Calculated properties

[r2SCAN+D4] sulvanite Cu₃VS₄: highest Γ-point phonon frequency including LO-TO splitting = 461 cm-1
[B3LYP] alpha-MnMoO4 (C2/m): ΔEf = -2.23 eV per atom [lab value: formation enthalpy = -284.8 kcal/mol (298 K, solution calorimetry)]
[rev-vdW-DF2] Na₃Sn₂ClF₆ (R3̄c, #167): volume = 17.3 Å3/atom
[BLYP] Cs₂SO₄ (Pnma, #62): highest Γ-point phonon frequency including LO-TO splitting = 1066 cm-1
[B3LYP] Na₂CdGe₂S₆ (Cc, #9), using the r²SCAN-relaxed structure: computed band gap = 3.68 eV
[HSE06 hybrid DFT] Pb₅Ge₃O₁₁ (P3, #143): computed band gap = 3.67 eV [lab value: band gap = 3.2 eV (single crystal, approximate)]
[rVV10] γ-Ni₃₁Si₁₂: ΔEf = -0.41 eV per atom [lab value: formation enthalpy = -1850 kJ/mol]
[rVV10] fluorite CdF₂ (Fm3̄m, #225): longitudinal sound velocity = 4.82 km/s, transverse sound speed cT = 2.19 km/s, ΘD = 302 K [lab value: longitudinal speed of sound = 4.838 km/s (fluorite, 295 K, Hill average of single-crystal constants, ultrasonic pulse), transverse speed of sound = 2.26 km/s (fluorite, 295 K, Hill average of single-crystal constants, ultrasonic pulse), Debye temperature = 337 K (fluorite, from elastic constants)]
[DFT-LDA] B2 TiOs: ΔEf = -0.71 eV per atom
[BLYP] Na₂SO₄-V: volume = 13.5 Å3/atom [lab value: volume = 12.67 Å³/atom (diffraction)]
[PBE0] face-centered cubic Al: C33 = 135 GPa, C44 = 31.2 GPa, C66 = 31.2 GPa [lab value: C44 = 28.2 GPa (300 K)]
[PBE0] CrB-type ZrPd: a-axis lattice constant = 3.319 angstrom, b lattice parameter = 10.464 angstrom, unit-cell parameter c = 4.353 angstrom